Computed values

When a free-standing 2D crystal of Bi2 In3 Sb2 Sc1 Te12 is calculated with DFT (PBE), the mean distance to the closest neighbouring atom is 2.963 Å, the vertical distance between the top and bottom atoms is 7.316 Å, the lattice parameter a is 8.657 Å, the b is 14.97 Å, the average bond length from In to its 6 closest atoms is 3.064 Å and the average bond length from Sc to its 6 closest atoms is 2.965 Å.
When a (100) slab of As1 P1 Ta1 in C2/m (8.0-Å-thick slab) is calculated with DFT (PBEsol), the mean distance to the closest neighbouring atom is 2.508 Å, the slab thickness between the outermost nuclei is 7.001 Å and the shortest interatomic distance d_min is 2.357 Å.
When a (0001) slab of Y2O3 (yttrium sesquioxide) in R-3c (10.1-Å-thick slab) is calculated with DFT (PBEsol), the VBM depth below vacuum is 3.60 eV.
As measured, In0.5Al0.5P (zincblende random alloy, F-43m) has a smallest direct gap of 2.6 eV (film, low-temperature optical absorption). We ran r2SCAN meta-GGA on a (11-20) slab of ordered In0.5Al0.5P in R3m (8.0-Å-thick slab) and found that its calculated direct gap Eg,dir is 1.972 eV.